DFT results

PW91 run on Ga4AlP2Bi3 in R3m finished: V/N = 28.6 Å3/atom
r²SCAN run on NiCu2Li intermetallic in P4/mmm finished: V/N = 11.1 Å3/atom
PBEsol run on Pb2ZrGeN4 in Cm, -3% biaxial strain in the (100) plane finished: V/N = 15.7 Å3/atom
PBE+U run on iron tin bismuth oxide Fe2SnBiO6 in R3 finished: V/N = 12.7 Å3/atom
PET-OMat-S (machine-learned potential) run on ordered Si0.625Ge0.375 in P-43m, -2% biaxial strain in the (110) plane finished: V/N = 20.9 Å3/atom
PBEsol run on Y2Zn17 in R-3m, +2.4% uniaxial strain along [0001] finished: V/N = 15.4 Å3/atom [lab value: unstrained Y2Zn17 (R-3m): volume 16.07 Å³/atom (diffraction)]
PBE run on tetragonal Ruddlesden-Popper Sr3Hf2O7 finished: V/N = 15.0 Å3/atom
GFN1-xTB (tight binding) run on NbW3Se8 in Imm2, at 2 GPa finished: V/N = 17.9 Å3/atom
PET-OMAD-S (machine-learned potential) run on yttrium scandium aluminum nitride Y3Sc2Al3N8 in Cm finished: V/N = 11.3 Å3/atom
SevenNet-0 (machine-learned potential) run on YScInAlO6 in R3, +1.5% uniaxial strain along [1-100] finished: V/N = 12.2 Å3/atom
PBEsol run on TiTaMo2 in Pmmm finished: V/N = 15.8 Å3/atom
PBE run on platinum cadmium arsenide Pt5CdAs in P4/mmm finished: V/N = 16.8 Å3/atom
MACE-MPA-0 (machine-learned potential) run on L12 TiPd3 finished: V/N = 15.1 Å3/atom [lab value: volume 13.94 Å³/atom (diffraction)]
PET-OMat-S (machine-learned potential) run on VFe2Al intermetallic in Fm-3m, -1.5% uniaxial strain along [001] finished: V/N = 11.5 Å3/atom
vdW-DF2 run on PtSbS3 in C2/m finished: V/N = 24.1 Å3/atom
PW91 run on CaF2-type cobalt disilicide finished: V/N = 12.9 Å3/atom [lab value: volume 12.87 Å³/atom (diffraction)]